Q: What does DFT-r2SCAN give for ordered Cd0.2Mg0.8S0.6Te0.4 in Imm2?
A: The volume is 27.0 Å³ per atom.

Task: estimate the DFT-PBEsol result for epsilon-dititanium nitride ((110) plane strained biaxially by +2.4%).
Answer: volume 12.5 Å³ per atom
Experiment gives unstrained Ti2N (P42/mnm) a volume of 12.37 Å³/atom (diffraction).

Q: What does PET-OMat-S+D3(BJ) (machine-learned potential) give for C10H4Cl2N4Te4 in P21/c (remark: doubtful: it relaxed to a cell whose proportions differ from the given one's by over 8%)?
A: The volume is 14.8 Å³ per atom.

Task: estimate the PET-OMat-S (machine-learned potential) result for Ni2CuAl in P4/mmm.
Answer: volume 11.5 Å³ per atom

Task: estimate the DFT-HSE06 result for WNb10 in C2/m.
Answer: volume 17.6 Å³ per atom

Task: estimate the DFT-r2SCAN result for ordered In0.2Al0.8N in Imm2.
Answer: volume 11.3 Å³ per atom

Task: estimate the SCAN+rVV10 result for LuTaN2 in P63/mmc.
Answer: volume 11.4 Å³ per atom

Task: estimate the r2SCAN+D3(BJ) result for C8H8OS2 in P-1 (+1% biaxial strain in the (001) plane).
Answer: volume 10.4 Å³ per atom
In experiments on unstrained C8H8OS2 (P-1), the volume is 10.56 Å³/atom (123 K, diffraction).

Task: estimate the PET-OMat-S (machine-learned potential) result for GaBPAs in Pmm2.
Answer: volume 17.2 Å³ per atom

Task: estimate the r2SCAN+D3(BJ) result for GeS2 in P42/nmc (+3% uniaxial strain along [001]).
Answer: volume 22.7 Å³ per atom
Experiment gives unstrained GeS2 (I-42d) a volume of 22.88 Å³/atom (diffraction).

Q: What does WC give for wurtzite InSb in P63mc?
A: The volume is 34.5 Å³ per atom.
Experiment gives InSb (F-43m) a volume of 33.98 Å³/atom (diffraction).

Task: estimate the PET-OMat-S (machine-learned potential) result for V6Ru7 in R-3m.
Answer: volume 13.6 Å³ per atom